Simulation summary

According to HSE06 hybrid DFT, BaSrFeBiO₆ in F4̄3m (P = 8 GPa) (remark: not the ground state) has a theoretical band gap of 0.00 eV. At the DFT (PBE) level, wurtzite AlAs in P6₃mc (lattice parameters set to GaAs values) (remark: without LO-TO splitting) shows a maximum zone-center phonon frequency (no LO-TO splitting) of 345 1/cm. In experiments on unstrained AlAs (zinc blende, F-43m), the highest zone-centre phonon is 363 cm⁻¹ (Raman). At the DFT (PBE) level, Mg2MoN2F in P-6m2 shows a ΔH_f of -1.11 eV per atom. According to DFT (PBEsol), Sn3V3P8 in P-6 (at 1 GPa) has a mean atomic volume of 21.3 A^3/atom. According to PBE+D3, ordered CsI₀.₅Br₀.₅ in P4/mmm has a Voigt–Reuss–Hill shear modulus of 6.89 GPa, a Young's modulus (Voigt–Reuss–Hill average) of 17.28 GPa, a C11 of 24.56 GPa, a C12 of 5.32 GPa and a C13 of 5.50 GPa. At the DFT (PBEsol) level, PdCu₇In₄ in P3̄m1 (-1% [112̄0] uniaxial strain) shows a mean atomic volume of 14.8 A^3/atom. At the vdW-DF-cx level, IrCoNiAl3 in P3m1 shows a mean density of states in a window of roughly ±0.2 eV centred on E_F of 0.666 states/eV per atom and a maximum spin magnetic moment on a single atom of 0.000 μB. According to SevenNet-l3i5 (machine-learned potential), IrRh3 in P-6m2 has a ΔH_f of 0.00 eV per atom. According to HSE06@PBE, SbAlO₃ in P4mm has a theoretical band gap of 2.16 eV. According to HSE06@PBE, BaCaSn2O6 in Imm2 has a theoretical band gap of 3.21 eV. At the PBE+rVV10L level, Mo2ZrVSe8 in P-3m1 shows a magnetic moment of 0.09 μB/atom. At the PET-OMat-S (machine-learned potential) level, MgVPCl in P4/mmm shows a K_0 of 69 GPa. According to DFT (PBE), Cu₂Co₃Ni₃ in R3̄m (P = 20 GPa) has a mean density of states in a window of roughly ±0.2 eV centred on E_F of 1.197 states/eV per atom, a spin polarization near the Fermi level of -75.43 % and a maximum spin magnetic moment on a single atom of 1.762 μB. At the BKS (force field) level, SiO₂ in P6₂22 ((112̄0) biaxial strain, ε = +2%) shows a mean atomic volume of 14.0 A^3/atom. As measured, unstrained SiO2 (P6222) has a volume of 13.23 Å³/atom (diffraction). At the DFT (PBE) level, a free-standing 2D crystal of GeBi₂Te₄ shows a valence band maximum below the vacuum level of 5.09 eV. According to r2SCAN meta-GGA, BiO₂ in I4₁/amd has a mean atomic volume of 17.6 A^3/atom. As measured, BiO2 (P21/m) has a volume of 23.80 Å³/atom (298 K, diffraction).